When AuCu3 in I4/mmm, no. 139 (+4.5% uniaxial strain along [001]) is calculated with EAM (force field), the atomic volume is 13.1 Å3/atom. In the lab, unstrained AuCu3 (Pm-3m) shows a volume of 13.08 Å³/atom (diffraction).